{"formula": "ReZrS2Te2", "sg": "P-6m2", "xc": "PET-OMat-S (machine-learned potential)", "remark": "doubtful: it includes the strain energy of another functional's geometry", "enthalpy of formation [eV/atom]": -0.62}
{"formula": "GeHf2N4", "sg": "Pm", "xc": "DFT-LDA", "theoretical energy gap [eV]": 1.26}
{"formula": "ordered Zr0.5Ti0.5Si2", "sg": "Amm2", "xc": "PET-OMat-S (machine-learned potential)", "enthalpy of formation [eV/atom]": -0.59}
{"formula": "GaGe2SbS5", "sg": "P3m1", "xc": "DFT-LDA", "enthalpy of formation [eV/atom]": -0.42}
{"formula": "ordered InSe0.5S0.5", "sg": "P3m1", "case": "P3m1 order with 33% unlike pairs", "xc": "MACE-MPA-0+D3(BJ) (machine-learned potential)", "relative energy taking the P-6m2 atomic ordering with 33% unlike-species pairs as zero [meV/atom]": 2.710}
{"formula": "TiTlCsCl6", "sg": "P3m1", "xc": "PET-MAD-S 1.6 (machine-learned potential)", "bulk modulus B_0 [GPa]": 12}
{"formula": "CoFe2Ag3O6", "sg": "C2/m", "xc": "PBE+U", "magnetic moment per atom [μB per atom]": 0.00}
{"formula": "ordered PbSe0.5Te0.5", "sg": "R3m", "xc": "GGA-PBEsol", "enthalpy of formation [eV/atom]": -0.23}
{"formula": "SnInCuAu2", "sg": "P3m1", "case": "-3% biaxial strain in the (11-20) plane", "xc": "r²SCAN", "density of states N(E) averaged over approximately E_F ± 0.2 eV [states/eV per atom]": 0.280, "strain energy per atom [meV/atom]": 8.764, "average in-plane stress (σ_xx + σ_yy)/2 (tensile > 0) [GPa]": -2.869}
{"formula": "ordered Sn0.75Ge0.25O", "sg": "Cm", "xc": "r²SCAN", "theoretical energy gap [eV]": 1.70}
{"formula": "Co6HfSiGe5", "sg": "P6mm", "xc": "SCAN", "density of states N(E) averaged over approximately E_F ± 0.4 eV [states/eV per atom]": 0.488}
{"formula": "ordered PtGe0.375Si0.625", "sg": "Pm", "case": "+3% shear strain between [010] and [100]", "xc": "PET-MAD-S 1.6 (machine-learned potential)", "strain energy per atom [meV/atom]": 0.980, "shear stress [GPa]": 1.181}
{"formula": "Mn3TiO6", "sg": "R3", "xc": "GGA-PBE", "highest spin magnetic moment among all atomic sites [μ_B]": 4.188}
{"formula": "CdAs2SnS6", "case": "sheet, on the lattice of CdP2SnS6", "xc": "r²SCAN", "theoretical lowest direct bandgap [eV]": 1.601}
{"formula": "ordered ScIn0.5Ga0.5Se3", "sg": "R3", "case": "-2% biaxial strain in the (0001) plane", "xc": "GGA-PBEsol", "unit cell dimension a [Å]": 6.583, "c-axis lattice parameter [Å]": 18.45, "volumetric mass density [g cm⁻³]": 5.383, "mean nearest-neighbour distance [Å]": 2.600, "smallest first-neighbour distance of selenium [Å]": 2.568, "distance from selenium to the furthest atom in its first coordination sphere [Å]": 2.815}
{"formula": "wurtzite InSb", "sg": "P6_3mc", "xc": "r²SCAN", "volume [Å³/atom]": 35.2, "measured": "InSb (F-43m): volume = 34.12 Å³/atom (diffraction)"}
{"formula": "CuO", "sg": "P63/mmc", "xc": "PBEsol+D3(BJ)", "remark": "doubtful", "density of states N(E) averaged over approximately E_F ± 0.4 eV [states/eV per atom]": 0.940}
{"formula": "YbSi", "sg": "Cmcm", "xc": "GGA-PBE", "distance from ytterbium to the furthest atom in its first coordination sphere [Å]": 3.877}
{"formula": "ordered PtSi0.25Ge0.75", "sg": "I4mm", "case": "on the lattice of Ni4SiGe3", "xc": "GGA-PBE", "density of states N(E) averaged over approximately E_F ± 0.2 eV [states/eV per atom]": 0.129}
{"formula": "TiMoS3Se", "sg": "P3m1", "case": "-1.5% uniaxial strain along [11-20], other dimensions held", "xc": "PBE+D3(BJ)", "density of states N(E) averaged over approximately E_F ± 0.2 eV [states/eV per atom]": 0.210}
{"formula": "calcite-type AlBO3", "sg": "R-3c", "case": "+3% biaxial strain in the (0001) plane", "xc": "GGA-PBEsol", "volume [Å³/atom]": 8.3, "measured": "unstrained AlBO3 (R-3c): volume = 7.91 Å³/atom (diffraction)"}
{"formula": "ZnSn3O4", "sg": "Pmm2", "case": "+2% biaxial strain in the (001) plane", "xc": "r2SCAN+rVV10", "theoretical energy gap [eV]": 0.94}
{"formula": "NbTaO5", "sg": "Pm", "case": "-0.8% biaxial strain in the (001) plane", "xc": "PET-OMAD-S (machine-learned potential)", "strain energy per atom [meV/atom]": 2.071, "average in-plane stress (σ_xx + σ_yy)/2 (tensile > 0) [GPa]": -2.958}
{"formula": "ordered Si0.5Sn0.5", "sg": "P6_3mc", "case": "+2% uniaxial strain along [1-100], other dimensions held", "xc": "GGA-PBEsol", "remark": "without LO-TO splitting", "highest Γ-point phonon frequency [cm-1]": 334}
{"formula": "Sn2GeSeTe2", "sg": "P3m1", "case": "+0.5% biaxial strain in the (0001) plane", "xc": "GLLB-SC", "direction-averaged hole mass m_h (harmonic mean) [m_0]": 0.086}
{"formula": "ordered PbZr0.5Ti0.5O3", "sg": "P4/mmm", "case": "at 7.5 GPa", "xc": "GGA-PBEsol", "direction-averaged hole mass m_h (harmonic mean) [m_0]": 0.402}
{"formula": "PdAu", "sg": "R-3m", "case": "+0.5% biaxial strain in the (0001) plane", "xc": "EAM (force field)", "strain energy per atom [meV/atom]": 0.523, "average in-plane stress (σ_xx + σ_yy)/2 (tensile > 0) [GPa]": 1.053}
{"formula": "TaHfO4", "sg": "R-3m", "case": "-1.5% uniaxial strain along [0001]", "xc": "GGA-PBE", "unit cell dimension a [Å]": 3.570, "c-axis lattice parameter [Å]": 17.38, "volumetric mass density [g cm⁻³]": 11.00, "mean nearest-neighbour distance [Å]": 2.169, "smallest first-neighbour distance of tantalum [Å]": 2.158, "distance from tantalum to the furthest atom in its first coordination sphere [Å]": 2.177}
{"formula": "Ta2YTiO8", "sg": "C2", "xc": "PBE0+D3(BJ)", "highest spin magnetic moment among all atomic sites [μ_B]": 0.761}
{"formula": "BeIBr", "sg": "Ima2", "case": "-3.6% biaxial strain in the (001) plane", "xc": "GGA-PBEsol", "theoretical lowest direct bandgap [eV]": 4.809}
{"formula": "ordered Si0.5Ge0.5", "sg": "Pmm2", "case": "+0.8% biaxial strain in the (001) plane", "xc": "GGA-PBE", "distance from germanium to the furthest atom in its first coordination sphere [Å]": 2.488, "perpendicular strain ε_⊥ along the (001) normal [%]": -0.566}
{"formula": "TaTiBa2O6", "sg": "P4/mmm", "case": "+0.8% uniaxial strain along [001]", "xc": "r²SCAN", "volume [Å³/atom]": 13.4}